First-principles data

GaB2N2P (#156) (at 12 GPa) was studied in DFT-PBEsol, where its reciprocal of the direction-averaged inverse hole effective mass equals 0.369 m_0.
Si3GeO8 (R-3) was studied in PET-OMAD-S+D3(BJ) (machine-learned potential), where its G_Hill equals 208.5 GPa, its VRH Young's modulus equals 511.0 GPa, its C11 equals 559.3 GPa, its C12 equals 163.0 GPa, its C13 equals 195.8 GPa and its C33 equals 567.3 GPa.
CoNiV4O12 (#5) was studied in PBE+U, where its max. atomic spin moment ms equals 2.720 Bohr magnetons.
GeTa4C4Sn (P3m1) was studied in DFT-r2SCAN, where its ΔHf equals 0.1 eV atom⁻¹.
LiMn2S4 (#227) was studied in DFT-r2SCAN, where its max. atomic spin moment ms equals 3.510 Bohr magnetons.
Within PET-OMat-S (machine-learned potential), ordered W0.5Mo0.5O3 (#85) is found to have a volume of 14 A^3/atom.
Hf4Sn2SiGeO16 (#47) (+1% uniaxial strain along [010]) was studied in DFT-PBE, where its a-axis length equals 6.240 Å, its length of lattice vector b equals 6.773 Å, its cell parameter along the c axis equals 6.740 Å, its mass density equals 7.625 g cm⁻³, its avg. NN distance rNN equals 1.969 Å and its shortest Si–X distance (X in the first shell) equals 1.841 Å.
anti-NiAs-type RhB was studied in WC, where its density of states N(E) averaged over approximately EF ± 0.2 eV equals 0.128 states/eV per atom.
Within DFT-PBEsol, In2PAs (P-4m2) (+1.5% shear strain between [110] and [001]) is found to have an avg. NN distance rNN of 2.571 Å, a shortest As–X distance (X in the first shell) of 2.614 Å and a longest center-to-vertex distance in the As coordination polyhedron of 2.623 Å.
LiLaSb2O7 (#119) (-4.5% biaxial strain in the (001) plane) was studied in DFT (LDA), where its electron effective mass m* equals 0.27 m_0.
When In0.5Ga0.5N (alloy, wurtzite, P63mc) is measured, the band gap is 1.75 eV (film, 295 K, optical absorption). Within PBE0@PBE, ordered In0.5Ga0.5N (#156) (at 9 GPa) is found to have a calculated bandgap of 2.2 eV.
Experiment gives CeN (Fm-3m) a volume of 15.73 Å³/atom (diffraction). CeN (#225) was studied in DFT-r2SCAN, where its volume equals 16 A^3/atom.